Computed values

crystal	space group	case	method	result	experiment
trigonal ZrWS2Te2	P3m1, no. 156	-	r2SCAN+rVV10	lattice constant a 3.533 Å; lattice constant c 13.27 Å; density 6.879 g/cm³; mean distance to the nearest neighbour 2.602 Å; shortest distance from S to its first shell of neighbours 2.476 Å; longest distance from S to its first shell of neighbours 2.510 Å	-
CuGaSn2O6	R3	-	r²SCAN	lattice constant a 5.311 Å; lattice constant c 13.88 Å; density 6.859 g/cm³; mean distance to the nearest neighbour 2.007 Å	-
CeCuAl3	Fmm2	-	PBEsol	lattice constant a 5.942 Å; lattice constant b 5.944 Å; lattice constant c 10.40 Å; density 5.145 g/cm³; mean distance to the nearest neighbour 2.527 Å; mean distance from Ce to its 16 nearest neighbours 3.272 Å	-
monoclinic B4N2AsP	Pm, no. 6	P = 3 GPa	r²SCAN	lattice constant a 4.795 Å; lattice constant b 2.916 Å; lattice constant c 5.128 Å; density 4.103 g/cm³; mean distance to the nearest neighbour 1.687 Å; shortest distance from As to its first shell of neighbours 1.938 Å	-
trigonal Zr3S4Te2	P-3m1, no. 164	P = 3 GPa	r2SCAN+rVV10	lattice constant a 3.714 Å; lattice constant c 17.81 Å; density 5.130 g/cm³; mean distance to the nearest neighbour 2.620 Å; shortest distance from Te to its first shell of neighbours 2.883 Å; longest distance from Te to its first shell of neighbours 2.883 Å	-
rhombohedral Cs2Rb2BeAsP	R3m, no. 160	-	r²SCAN	lattice constant a 5.945 Å; lattice constant c 27.40 Å; density 3.277 g/cm³; mean distance to the nearest neighbour 2.930 Å; shortest distance from P to its first shell of neighbours 1.982 Å; longest distance from P to its first shell of neighbours 1.982 Å	-
L12 Ni3Ge	Pm-3m	-4.5% biaxial strain in the (111) plane	r²SCAN	lattice constant a 3.470 Å; density 9.931 g/cm³; mean distance to the nearest neighbour 2.386 Å; shortest distance from Ni to its first shell of neighbours 2.386 Å; longest distance from Ni to its first shell of neighbours 2.519 Å; strain normal to the (111) plane 3.434 %	unstrained Ni3Ge (ordered Cu3Au type, Pm-3m): a = 3.57 Å
orthorhombic Y2InSn	Amm2, no. 38	-	r²SCAN	lattice constant a 4.296 Å; lattice constant b 4.555 Å; lattice constant c 11.40 Å; density 6.123 g/cm³; mean distance to the nearest neighbour 3.041 Å	-
1T-NbTe2	-	-	r2SCAN+D3(BJ)	lattice constant a 3.688 Å; lattice constant c 6.853 Å; density 7.161 g/cm³; mean distance to the nearest neighbour 2.796 Å; shortest distance from Nb to its first shell of neighbours 2.796 Å; longest distance from Nb to its first shell of neighbours 2.796 Å	NbTe2 (P-3m1): a = 3.66 Å (nanostructure); NbTe2 (hexagonal): density 7.6 g/cm³ (298 K)
Pt2Se3Te	P3m1	at 1 GPa	r2SCAN+D3(BJ)	lattice constant a 3.819 Å; lattice constant c 10.04 Å; density 9.887 g/cm³; mean distance to the nearest neighbour 2.555 Å; shortest distance from Se to its first shell of neighbours 2.530 Å; longest distance from Se to its first shell of neighbours 2.557 Å	-
In6P4SbAs	Cm	-3% biaxial strain in the (010) plane	r²SCAN	lattice constant a 21.55 Å; lattice constant b 4.375 Å; lattice constant c 7.188 Å; density 5.246 g/cm³; mean distance to the nearest neighbour 2.546 Å; shortest distance from Sb to its first shell of neighbours 2.712 Å	-
hexagonal BaPdAs	P-6m2, no. 187	-	r²SCAN	lattice constant a 4.363 Å; lattice constant c 4.769 Å; density 6.731 g/cm³; mean distance to the nearest neighbour 2.835 Å	-
β′-MoO3	P2_1/c, no. 14	biaxial ε∥ = -1%, (001) plane	PBEsol	lattice constant a 7.185 Å; lattice constant b 7.571 Å; lattice constant c 10.63 Å; density 4.464 g/cm³; mean distance to the nearest neighbour 1.770 Å; shortest distance from Mo to its first shell of neighbours 1.727 Å	MoO3 (P21/c): a = 7.425 Å (neutron powder diffraction, on the paper's own axes); unstrained MoO3 (Pnma): density 4.696 g/cm³ (299 K)
monoclinic NiPt5Cu4Ga2	C2/m, no. 12	P = 8 GPa	r²SCAN	lattice constant a 7.798 Å; lattice constant b 6.895 Å; lattice constant c 6.093 Å; density 15.27 g/cm³; mean distance to the nearest neighbour 2.566 Å; shortest distance from Ni to its first shell of neighbours 2.592 Å	-
hexagonal LiZnP	P6_3mc, no. 186	-	r²SCAN	lattice constant a 3.993 Å; lattice constant c 6.489 Å; density 3.829 g/cm³; mean distance to the nearest neighbour 2.466 Å	-
trigonal BaCa3Al8	P3m1, no. 156	-	r²SCAN	lattice constant a 5.765 Å; lattice constant c 9.342 Å; density 2.923 g/cm³; mean distance to the nearest neighbour 2.996 Å	-
tetragonal Co2Cu2Al	I4/mmm, no. 139	-	PBEsol	lattice constant a 2.799 Å; lattice constant c 14.21 Å; density 8.112 g/cm³; mean distance to the nearest neighbour 2.428 Å	-
rhombohedral Ti6GaN	R-3, no. 148	-	r²SCAN	lattice constant a 7.781 Å; lattice constant c 6.948 Å; density 5.072 g/cm³; mean distance to the nearest neighbour 2.152 Å	-
trigonal La3Te2S	P-3m1, no. 164	-	r²SCAN	lattice constant a 4.403 Å; lattice constant c 11.13 Å; density 6.255 g/cm³; mean distance to the nearest neighbour 3.100 Å; shortest distance from Te to its first shell of neighbours 3.230 Å; longest distance from Te to its first shell of neighbours 3.257 Å	-
NiAs-type AlAs	-	-	r²SCAN	lattice constant a 3.755 Å; lattice constant c 5.916 Å; density 4.684 g/cm³; mean distance to the nearest neighbour 2.624 Å; mean distance from Al to its 6 nearest neighbours 2.624 Å	AlAs (zincblende, F-43m): density 3.76 g/cm³ (calculated from lattice parameter)
triclinic Cu2InGaSeTe3	P1, no. 1	P = 6 GPa	r²SCAN	lattice constant a 5.845 Å; lattice constant b 5.856 Å; lattice constant c 7.160 Å; density 6.418 g/cm³; mean distance to the nearest neighbour 2.437 Å; mean distance from the Cu site to its first shell of neighbours 2.863 Å	-
trigonal MgCd3S4	P3m1, no. 156	[0001] axis strained uniaxially by -1.5%	r²SCAN	lattice constant a 4.149 Å; lattice constant c 13.20 Å; density 4.134 g/cm³; mean distance to the nearest neighbour 2.504 Å; shortest distance from Mg to its first shell of neighbours 2.444 Å; longest distance from Mg to its first shell of neighbours 2.485 Å	-
WC-type TaC	-	-	r²SCAN	lattice constant a 3.046 Å; lattice constant c 2.862 Å; density 13.93 g/cm³; mean distance to the nearest neighbour 2.267 Å; shortest distance from C to its first shell of neighbours 2.267 Å; longest distance from C to its first shell of neighbours 2.267 Å	TaC (rock salt, Fm-3m): density 14800 kg/m³
orthorhombic SnSi3	Pmmn, no. 59	biaxial ε∥ = -0.75%, (010) plane	HSE06	lattice constant a 4.000 Å; lattice constant b 8.108 Å; lattice constant c 5.692 Å; density 3.651 g/cm³; mean distance to the nearest neighbour 2.395 Å; shortest distance from Sn to its first shell of neighbours 2.547 Å	-